DFT results

| compound | space group | case | method | remark | result | expt. |
|---|---|---|---|---|---|---|
| K$_{2}$AgI$_{2}$Br | Immm | with the lattice vectors of K$_{2}$NaI$_{2}$Br | MS2 | - | calculated smallest valence-to-conduction band gap at the same k-point 2.647 eV | - |
| Li$_{2}$GeSe$_{2}$Te | Imm2 | (001)-plane biaxial strain: +3%, cell clamped out of plane | DFT-HSE06 | - | calculated smallest valence-to-conduction band gap at the same k-point 1.843 eV | - |
| half-Heusler ScPdSb | - | +1% equibiaxial strain in (001) | SCAN | - | calculated smallest valence-to-conduction band gap at the same k-point 1.168 eV | - |
| RhPdCuAl | F-43m | 3 GPa | LDA (VWN) | - | electronic density of states near the Fermi level (within about 0.2 eV) 0.275 states/eV per atom; mean Fermi velocity ⟨v$_{F}$⟩ 6.341 10⁵ m/s | - |
| RaAg$_{2}$Cl$_{6}$ | Immm | - | DFT-PBEsol | - | electronic density of states near the Fermi level (within about 0.2 eV) 0.383 states/eV per atom; Hill shear modulus 7.59 GPa; E$_{VRH}$ 21.24 GPa; Poisson's ratio (Voigt–Reuss–Hill average) 0.399; aggregate compressional wave velocity V$_{P}$ 3.135 km s⁻¹; transverse sound velocity v$_{t}$ of the polycrystalline aggregate 1.286 km s⁻¹ | - |
| Al$_{3}$PAs$_{2}$ | I-4m2 | - | DFT-PBEsol | - | lowest optical phonon frequency at Γ (imaginary shown as negative) 88.34 cm-1; one-third of the trace of the high-frequency dielectric tensor 9.148; average κ$_{L}$ at 300 K 44.81 W m-1 K-1; phonon thermal conductivity perpendicular to the c-axis at 300 K 48.71 W m-1 K-1; orientation-averaged phonon thermal conductivity at 300 K for isotopically pure material 44.81 W m-1 K-1; n$_{∞}$ (orientational average) 3.025 | - |
| NaCaIrH$_{6}$ | F-43m | - | N12 | - | lowest optical phonon frequency at Γ (imaginary shown as negative) 162.9 cm-1; one-third of the trace of the high-frequency dielectric tensor 3.920; n$_{∞}$ (orientational average) 1.980; birefringence (n$_{e}$ − n$_{o}$) 0.000 | - |
| MnIr3 | P4/mmm | +0.75% biaxial strain in the (110) plane | DFT-PBEsol | not the ground state | net magnetic moment μ 0.00 μB/atom | - |
| Rb$_{2}$AgRhH$_{6}$ | P-3m1 | -3% equibiaxial strain in (0001) | DFT-PBEsol | - | V/N 15.1 A^3/atom | - |
| Pb$_{5}$SSe$_{2}$Te$_{2}$ | R3m | - | DFT-PBEsol | - | Hill shear modulus 29.01 GPa; E$_{VRH}$ 73.16 GPa; Poisson's ratio (Voigt–Reuss–Hill average) 0.261; aggregate compressional wave velocity V$_{P}$ 3.292 km s⁻¹; transverse sound velocity v$_{t}$ of the polycrystalline aggregate 1.873 km s⁻¹ | - |
| 4H-SnS$_{2}$ | P6$_{3}$mc | strained +2.25% in shear between [1-100] and [0001] | DD-r2SCANH | - | calculated smallest valence-to-conduction band gap at the same k-point 2.618 eV | unstrained SnS2 (P-3m1): smallest direct gap 2.88 eV (optical measurement) |
| Bi$_{2}$O$_{2}$Se | I4/mmm | - | DFT-PBEsol | - | Hill shear modulus 35.78 GPa; E$_{VRH}$ 94.43 GPa; C$_{11}$ 163.5 GPa; C$_{12}$ 78.30 GPa; C$_{13}$ 47.54 GPa; C$_{33}$ 126.1 GPa | Young's modulus 59.9 GPa |
| ZnTe | - | uniaxial [111] strain of +1% | DFT-PBEsol | - | total energy per atom referenced to zero strain 0.691 meV atom⁻¹; uniaxial stress (tension positive) 0.796 GPa | - |
| IrAl$_{3}$ | P2/c | with the lattice vectors of AgAl$_{3}$ | DFT-r2SCAN | - | calculated VBM–CBM gap 0.00 eV | - |
| O1-NiO$_{2}$ | - | - | vdW-DF3-opt1 | doubtful: it relaxed to a cell whose proportions differ from the given one's by over 8% | calculated smallest valence-to-conduction band gap at the same k-point 0.969 eV | - |
| AgCo7 | P4/mmm | - | EAM (force field) | - | lowest optical phonon frequency at Γ (imaginary shown as negative) 71.55 cm-1 | - |
| B$_{7}$P$_{2}$As$_{3}$Sb$_{2}$ | R3m | - | DFT-r2SCAN | - | calculated smallest valence-to-conduction band gap at the same k-point 1.481 eV | - |
| MgHg$_{3}$S$_{2}$Te$_{2}$ | R3m | +2% equibiaxial strain in (0001) | vdW-DF2 | - | calculated VBM–CBM gap 0.00 eV | - |
| PdAgSn$_{4}$ | P4/mmm | - | HISS+SOC | - | calculated VBM–CBM gap 0.00 eV | - |
| In$_{2}$Se | C2/m | with the lattice vectors of In$_{2}$Te | HSEsol | - | electronic density of states near the Fermi level (within about 0.2 eV) 0.148 states/eV per atom | - |
| Ba$_{3}$Bi$_{2}$ | P-3m1 | - | DFT-PBEsol | - | lattice parameter a 5.931 Å; length of lattice vector c 7.323 Å; theoretical density 6.178 g/cc; nearest-neighbor distance averaged over all atoms 3.544 Å; average distance between Ba and its 11 nearest neighbours 3.935 Å | - |
| SrGa$_{4}$O$_{7}$ | C2/c | uniaxial [001] strain of +0.8% | DFT-HSE06 | - | lattice parameter a 13.49 Å; length of lattice vector b 9.219 Å; length of lattice vector c 5.765 Å; theoretical density 4.612 g/cc; nearest-neighbor distance averaged over all atoms 1.881 Å; min. O–1NN distance 1.800 Å | SrGa4O7 (C2/c): a = 13.462, b = 9.22, c = 5.708 Å (powder XRD, on the paper's own axes) |
| WS3 | Pmma | - | DFT-r2SCAN | - | theoretical density 3.890 g/cc; nearest-neighbor distance averaged over all atoms 2.219 Å; lattice parameter a 9.108 Å; length of lattice vector b 4.304 Å; length of lattice vector c 6.098 Å; average S-site bond length (first coordination sphere) 2.274 Å | - |
| FeNiPd$_{2}$P$_{2}$ | P-4m2 | - | PBEsol+DMFT | - | largest lasting magnetic moment of any d shell in the paramagnetic regime 0.123 Bohr magnetons; largest unscreened (instantaneous) d-shell local moment 1.678 Bohr magnetons; mass enhancement m*/m 1.200 | - |
| ZrP$_{2}$O$_{6}$F$_{2}$ | P-3m1 | +2% equibiaxial strain in (0001) | DFT (LDA) | - | total energy per atom referenced to zero strain 6.077 meV atom⁻¹; mean biaxial stress (tension positive) 3.777 GPa | - |
| Zr$_{6}$C$_{2}$N | P-31m | - | rMS-RPBEl | - | electronic density of states near the Fermi level (within about 0.2 eV) 0.899 states/eV per atom | - |
| Hf$_{2}$AsP | R3m | - | DFT-r2SCAN | - | electronic density of states near the Fermi level (within about 0.2 eV) 0.130 states/eV per atom | - |
| CdZn$_{3}$S$_{4}$ | Amm2 | - | DFT-PBEsol | - | lowest optical phonon frequency at Γ (imaginary shown as negative) 49.53 cm-1; one-third of the trace of the high-frequency dielectric tensor 6.199; n$_{∞}$ (orientational average) 2.490 | - |
| YSc$_{3}$C$_{2}$Se$_{2}$ | P3m1 | with the lattice vectors of YSc$_{3}$C$_{2}$S$_{2}$ | DFT-PBEsol | doubtful | ρ$_{ph}$(300 K) in the ab plane 34.97 μΩ cm; phonon-limited resistivity along the c axis at 300 K 83.33 μΩ cm; electron-phonon coupling constant λ 0.170; electron mean free path (EMFP) at 300 K 14.33 nm | - |
| LaAl$_{2}$C$_{2}$ | P-3m1 | - | PET-MAD-S 1.6 (machine-learned potential) | - | K$_{0}$ 125 GPa | - |
| Bi$_{2}$Si$_{2}$O$_{7}$ | C2/m | 12 GPa | GW (G₀W₀@r2SCAN) | - | calculated smallest valence-to-conduction band gap at the same k-point 4.455 eV | - |
| MgSnSe$_{3}$ | R-3 | - | DFT-r2SCAN | doubtful | one-third of the trace of the high-frequency dielectric tensor 9.558; n$_{∞}$ (orientational average) 3.092 | - |